Task: estimate the PET-OMAD-S (machine-learned potential) result for In2AuSb2 (P-1) ((001) plane strained biaxially by +1.5%).
Answer: volume 25.0 Å³/atom

Q: What does MACE-MPA-0 (machine-learned potential) give for Ga4AlBN6 (P3m1)?
A: The volume is 10.5 Å³/atom.

Task: estimate the PBE result for TiSiO4 (Cmmm) ((010) plane strained biaxially by -2.25%).
Answer: volume 9.0 Å³/atom

Q: What does PBE give for SnSiO4 (Pmn21) ((001) plane strained biaxially by +1.2%)?
A: The volume is 10.4 Å³/atom.

Task: estimate the PET-OMat-S (machine-learned potential) result for PdPtCoMn (Pmm2).
Answer: volume 14.1 Å³/atom

Task: estimate the vdW-DF-cx result for Ti2TaHfSi4 (Pmm2) (remark: doubtful).
Answer: volume 15.5 Å³/atom

Task: estimate the PBEsol result for CuCoZr2 (Pm) (+0.75% [001] uniaxial strain).
Answer: volume 16.4 Å³/atom

Task: estimate the rev-vdW-DF2 result for SnO (Cmc21) (at 6 GPa).
Answer: volume 15.5 Å³/atom
In the lab, SnO (Cmc21) at ambient pressure shows a volume of 19.88 Å³/atom (diffraction).

Q: What does MACE-MPA-0 (machine-learned potential) give for Eu2STe (P4/mmm)?
A: The volume is 30.5 Å³/atom.

Q: What does MACE-MPA-0 (machine-learned potential) give for Ba2CdHgTe4 (Pmn21)?
A: The volume is 39.6 Å³/atom.

Task: estimate the MACE-MPA-0 (machine-learned potential) result for ZnMn2Te3 (P-3m1) (-1.5% [0001] uniaxial strain).
Answer: volume 24.1 Å³/atom

Task: estimate the PBE result for InB5P6 (Cm).
Answer: volume 13.8 Å³/atom

Q: What does revTPSS give for Cu?
A: The volume is 11.3 Å³/atom.
In the lab, Cu (Fm-3m) shows a volume of 11.81 Å³/atom (diffraction).

Task: estimate the r2SCAN result for VWN2 (C2/c).
Answer: volume 9.4 Å³/atom

Q: What does MACE-MPA-0 (machine-learned potential) give for Na6O2BrI (P4/mmm) ((100) plane strained biaxially by +1%)?
A: The volume is 21.4 Å³/atom.

Task: estimate the PBEsol result for Mn2SmSi2 (I4/mmm) ((001) plane strained biaxially by -2%).
Answer: volume 15.3 Å³/atom

Q: What does rigid-ion Morse (force field) give for LiNbO3-type SnZnO3?
A: The volume is 11.0 Å³/atom.

Task: estimate the PBEsol result for ZnCa2N2 (I4/mmm) ((001) plane strained biaxially by +2.4%).
Answer: volume 16.3 Å³/atom
In the lab, unstrained ZnCa2N2 (I4/mmm) shows a volume of 16.26 Å³/atom (diffraction).

Q: What does PBE give for Nb2Ta2Ti3N7 (R3m) (at 3 GPa)?
A: The volume is 10.2 Å³/atom.

Q: What does PET-MAD-S 1.6 (machine-learned potential) give for TiAl3N4 (P-43m)?
A: The volume is 10.9 Å³/atom.

Task: estimate the PBE result for Fe4VHf (P63/mmc).
Answer: volume 13.1 Å³/atom

Q: What does MEAM (force field) give for Mn2FeNi (P2/m)?
A: The volume is 11.9 Å³/atom.

Task: estimate the PBE result for Ga2AlN3 (P3m1).
Answer: volume 11.4 Å³/atom

Task: estimate the PBEsol result for HfRe2 (P63/mmc) (+0.75% biaxial strain in the (0001) plane).
Answer: volume 17.0 Å³/atom

Q: What does SevenNet-0 (machine-learned potential) give for Ta2NbCrN4 (P3m1)?
A: The volume is 12.0 Å³/atom.

Q: What does PET-OMat-S (machine-learned potential) give for Pb6S5Se (C2/m) ((001) plane strained biaxially by +3%)?
A: The volume is 28.4 Å³/atom.

Task: estimate the PET-OMat-S (machine-learned potential) result for Li2InSb (P4/mmm).
Answer: volume 20.5 Å³/atom

Q: What does PET-OMat-S (machine-learned potential) give for Mo2NbTaP4 (Pmm2)?
A: The volume is 15.3 Å³/atom.

Q: What does SevenNet-l3i5 (machine-learned potential) give for AuInO (P4/mmm) (remark: doubtful: it relaxed to a cell whose proportions differ from the given one's by over 8%)?
A: The volume is 17.0 Å³/atom.

Q: What does PBE+U give for ZnSbCoO4 (P4322)?
A: The volume is 12.6 Å³/atom.

Task: estimate the MACE-MPA-0 (machine-learned potential) result for NiCoFe2B4 (Pm) ((100) plane strained biaxially by -1%).
Answer: volume 7.7 Å³/atom

Q: What does r2SCAN give for SnSi5C3Ge3 (Cm)?
A: The volume is 15.9 Å³/atom.